Calculated properties

SnSb (P4/mmm) / PBE / volume 29.7 Å³ per atom [measured: SnSb (Fm-3m): volume 28.79 Å³/atom (diffraction)]
Ge3Si3N8 (P-6), neutral Si-on-Ge antisite, 28-atom cell, from the pure elements / SevenNet-l3i5 (machine-learned potential) / formation energy -2.44 eV
C1 Si5 (P-6m2) / TPSS / density of states within about 0.4 eV of the Fermi level 0.115 states/eV per atom
IGZO(11-20) surface (R3m), 5.0 Å film / PBE0+D4 (remark: doubtful: the cell's symmetry or starting geometry may have kept it from a lower structure) / electron affinity 3.91 eV
Ge1 Si1 W1(1 1 0) surface (I4mm), 4.6 Å film / PBEsol / mean distance to the nearest neighbour 2.539 Å / distance between the film's outermost nuclei 2.883 Å / shortest distance between two atoms 2.490 Å
zinc-blende gallium antimonide(1 1 0) surface, 4.4 Å film / PET-OMat-S+D3(BJ) (machine-learned potential) / surface energy 0.58 J/m²
lanthanum rhodate (Pnma) / PBEsol / calculated smallest direct gap 0.569 eV [measured: band gap 1.35 eV]
Ag3 Al6 Nb4 Si3 (Pmm2) / PBEsol / density of states within about 0.4 eV of the Fermi level 0.422 states/eV per atom